First-principles data

At the PBE+U level, PbV2O4 [Cmmm] shows a volume of 15.7 Å³ per atom.
At the rVV10 level, TiPBr [P-6m2] (+1.5% biaxial strain in the (0001) plane) shows a strain normal to the (0001) plane of -0.658 %.
According to DFT-PBEsol, Mg2GeO4 [P-3m1] has a hole mass (harmonic mean over directions) of 4.243 m_e.
At the MACE-MPA-0 (machine-learned potential) level, HgZrCO [P3m1] shows a volume of 17.2 Å³ per atom.
At the DFT-PBE level, ScInN2 [P4/mmm] (-0.75% uniaxial strain along [001]) shows a mean electron mass of 0.09 electron masses.
At the AM05 level, ScInAlN3 [P3m1] (+5.4% shear strain between [1-100] and [0001]) shows a mean electron mass of 0.46 electron masses.
According to DFT (LDA), SnPI [Cm] (+2.25% shear strain between [010] and [001]) has a hole mass (harmonic mean over directions) of 0.613 m_e.
According to DFT (LDA), MnZnO2 [P-6m2] (remark: not the ground state) has a net moment of 1.20 μB per atom.
According to DFT-PBEsol, wurtzite CdSe [P6_3mc] has a bulk modulus of 53 GPa. As measured, it has a bulk modulus of 53 GPa (wurtzite).
According to PBE+D3(BJ), WMoS2Se2 [P-6m2] (+3% biaxial strain in the (0001) plane, other dimensions held) has an energy relative to the unstrained cell of 25.09 meV/atom and a mean in-plane stress, positive in tension of 6.972 GPa.
At the DFT-PBE level, Co2NiCu [P-6m2] shows a volume of 11.2 Å³ per atom.
At the DFT-r2SCAN level, BaSb2O6 [P-31m] (-1.2% biaxial strain in the (0001) plane) shows a lowest optical phonon at the zone centre (negative if imaginary) of 92.27 cm⁻¹.